First-principles data

compound & space group & case & measured & theory & remark & result \\
\hline
PtSBr$_{2}$ & P2$_{1}$/m, #11 & - & - & r2SCAN+rVV10 & - & calculated direct band gap 1.592 eV \\
CdKPO$_{4}$ & I-4, #82 & - & - & HSE06 & - & calculated direct band gap 5.323 eV \\
Ti$_{3}$La$_{4}$O$_{12}$ & R-3, #148 & biaxially strained by +2.25% in the (0001) plane & unstrained Ti3La4O12 (R-3): band gap = 3.95 eV (powder, diffuse reflectance onset) & DD-RSH-CAM & - & calculated direct band gap 5.403 eV \\
SnBrI3 & P21 & at 3 GPa & - & optB88-vdW & - & calculated direct band gap 0.995 eV \\
scheelite zirconium orthogermanate & - & biaxially strained by -1.6% in the (100) plane & - & LDA & - & calculated direct band gap 3.951 eV \\
disilicon dinitride oxide & Cmc2$_{1}$, #36 & -4.5% biaxial strain in (010), no Poisson relaxation & - & HSE06 & - & calculated direct band gap 7.601 eV \\
NbTaCa$_{4}$N$_{6}$ & C2, #5 & - & - & HISS & - & calculated direct band gap 2.858 eV; hole effective mass (harmonic mean over directions) 0.823 m_e \\
PbBrI & P21/m & +2% biaxial strain in the (100) plane & - & DSH & - & calculated direct band gap 3.871 eV \\
Y$_{2}$SeO$_{5}$ & Aem2, #39 & - & - & r2SCAN+rVV10 & - & calculated direct band gap 3.519 eV \\
YTlTe$_{2}$ & R3m, #160 & - & - & HISS & - & calculated direct band gap 2.584 eV; hole effective mass (harmonic mean over directions) 0.224 m_e \\
Hg$_{4}$MgSe$_{4}$Te & I-4m2, #119 & - & - & HISS+SOC & - & calculated direct band gap 0.381 eV \\
CaMoN2 & P63/mmc & - & - & WC & doubtful: the gap is so narrow that the bands may be crossed or inverted & calculated direct band gap 0.979 eV \\
RbLi2VO4 & I-42m & - & - & HSE06 & - & calculated direct band gap 5.418 eV \\
GaBP$_{2}$ & R3m, #160 & +3% biaxial strain in (0001), no Poisson relaxation & - & evGW@r2SCAN & - & calculated direct band gap 1.970 eV \\
ordered CdSe$_{0.5}$Te$_{0.5}$ & R3m, #160 & [0001] axis strained uniaxially by +2% & - & ωB97X & - & calculated direct band gap 4.878 eV \\
Ti$_{2}$HfS$_{6}$ & P-31m, #162 & - & - & r2SCAN+rVV10 & - & calculated direct band gap 1.011 eV \\
AlInS$_{3}$ & R3m, #160 & biaxially strained by +0.75% in the (0001) plane & - & M08-SO & - & calculated direct band gap 5.052 eV \\
zinc blende magnesium selenide & - & [001], [110] shear strain component = +3.6% & unstrained MgSe (zinc blende, F-43m): band gap = 4.05 eV (300 K) & LDA & - & calculated direct band gap 2.198 eV \\
trigonal SrCdO2 & #152 & at the lattice parameters of SrZnO2 & - & HSE06 & - & calculated direct band gap 3.215 eV \\
Sr2PbSnO6 & P21/c & at 4 GPa & - & HSE12 & - & calculated direct band gap 2.964 eV \\
boron monosulfide & Fmm2, #42 & - & - & HSE06+D3 & - & calculated direct band gap 4.280 eV \\
ScZrTaO6 & P42nm & - & - & AM05 & - & calculated direct band gap 3.393 eV \\
β-gallium mononitride & - & - & band gap = 3.28 eV & HSE12s & - & calculated direct band gap 3.217 eV \\
Rb2K2BeAsP & R3m & -1% uniaxial strain along [11-20] & - & r2SCAN0 & - & calculated direct band gap 2.426 eV \\